First-principles data

1. Si7C in P-43m, +3% uniaxial strain along [001]: GFN1-xTB (tight binding) mean atomic volume 19.1 Å³/atom
2. CoPd in P-6m2, +2.4% uniaxial strain along [11-20]: PBEsol mean atomic volume 12.9 Å³/atom
3. In3P2As in P3m1: PBE mean atomic volume 27.5 Å³/atom
4. FeMoAs2 in Pmn2_1, -4.5% biaxial strain in the (100) plane: PET-OMat-S (machine-learned potential) mean atomic volume 15.0 Å³/atom
5. scandium orthotantalate (ScTaO4) in P-4m2, at 4 GPa: PBEsol mean atomic volume 10.2 Å³/atom
6. ordered Ti0.5Hf0.5SSe in P3m1: optB86b-vdW mean atomic volume 21.9 Å³/atom
7. Mn3S4 in Fd-3m, +1.2% biaxial strain in the (111) plane: PBE mean atomic volume 18.0 Å³/atom
8. rock salt lithium hydride, +2% uniaxial strain along [111]: PET-MAD-S 1.6+D3(BJ) (machine-learned potential) mean atomic volume 7.8 Å³/atom; vs experiment: unstrained LiH (Fm-3m): volume 8.45 Å³/atom (diffraction)
9. manganese(II) telluride (MnTe) in P6_3/mmc: PBEsol mean atomic volume 21.5 Å³/atom; vs experiment: volume 25.25 Å³/atom (diffraction)
10. TiTa2NbO8 in Immm, +3% uniaxial strain along [100]: PBEsol mean atomic volume 11.5 Å³/atom
11. HfZrTi2O8 in I-4m2: PBE mean atomic volume 12.4 Å³/atom
12. ordered In0.25Ga0.75Te0.5Se0.5 in P3m1, -2.4% biaxial strain in the (0001) plane: PBE+D3(BJ) mean atomic volume 27.5 Å³/atom
13. ordered CsPbCl1.5Br1.5 in Pmmm: PET-MAD-S 1.6 (machine-learned potential) mean atomic volume 39.2 Å³/atom
14. TaNb2N3 in Amm2, +1% uniaxial strain along [100]: PBE mean atomic volume 10.8 Å³/atom
15. In8P7As in Cm: GFN1-xTB (tight binding) mean atomic volume 26.8 Å³/atom
16. YSc6GaN8 in Pmm2: MACE-MPA-0 (machine-learned potential) mean atomic volume 11.7 Å³/atom
17. WVS2Se2 in P3m1: PBE+D3(BJ) mean atomic volume 18.2 Å³/atom
18. ordered Ba0.5Sr0.5Hf0.5Ti0.5O3 in Pmm2: PBEsol mean atomic volume 13.3 Å³/atom
19. ordered AlAs0.5Sb0.5 in P4/mmm: PET-MAD-S 1.6 (machine-learned potential) mean atomic volume 21.0 Å³/atom
20. TiNbO4 in Cmmm: PBE mean atomic volume 11.3 Å³/atom
21. Ge5SnSiC5 in Pm, +1% uniaxial strain along [010]: PBEsol mean atomic volume 14.0 Å³/atom
22. ordered Sn1.5GeSi0.5N4 in Pm, -2% biaxial strain in the (001) plane: r2SCAN mean atomic volume 13.8 Å³/atom
23. GaAlPSb in R3m: PBE mean atomic volume 25.1 Å³/atom
24. W3SnS4Te4 in P3m1: PBE+D3(BJ) mean atomic volume 21.7 Å³/atom
25. Ba2TiMoO6 in Fm-3m: PBE mean atomic volume 13.3 Å³/atom
26. hafnium disulphide (HfS2) in Fd-3m: PET-MAD-S 1.6+D3(BJ) (machine-learned potential) mean atomic volume 22.6 Å³/atom
27. CdSiN2 in R3m: PBE mean atomic volume 12.5 Å³/atom
28. HfNbTi2O8 in Cmmm: PBEsol mean atomic volume 11.3 Å³/atom
29. Sn2GeSi5 in Cm: PBE mean atomic volume 24.3 Å³/atom
30. ordered In0.5Ga0.5AsN2 in P3m1: PET-OMAD-S (machine-learned potential) mean atomic volume 13.7 Å³/atom
31. PbSi2Ge3 in P3m1: PBEsol mean atomic volume 24.6 Å³/atom
32. wurtzite aluminium phosphide in P6_3mc: CHGNet 0.3.0 (machine-learned potential) mean atomic volume 20.9 Å³/atom